First-principles data

Q: What does PBE+D3(BJ) give for gallium aluminum oxide (GaAlO$_{3}$) in R3m, rhombohedral (-0.5% biaxial strain in the (0001) plane) (remark: doubtful)?
A: The directional harmonic mean hole mass ⟨1/m$_{h}$*⟩⁻¹ is 1.296 m0.

Q: What does PBEsol give for antiperovskite ZnCNi$_{3}$?
A: The electronic DOS in a window of about ±0.2 eV centered on the Fermi energy is 0.818 states/eV per atom, the orientationally averaged unscreened plasma frequency is 3.601 eV and the orientationally averaged ρλ figure of merit is 10.68 10⁻¹⁶ Ω m².

Task: estimate the LAK result for rock salt strontium selenide in Fm-3m, cubic.
Answer: calculated smallest valence-to-conduction band gap at the same k-point 3.429 eV
In the lab, it shows a smallest direct gap of 4.47 eV (NaCl structure, 2 K, at X).

Task: estimate the PBE result for AlB2-type yttrium diboride in P6/mmm, hexagonal (-1.2% biaxial strain in the (0001) plane).
Answer: volume 11.9 Å^3/atom
As measured, unstrained YB2 (P6/mmm) has a volume of 12.12 Å³/atom (diffraction).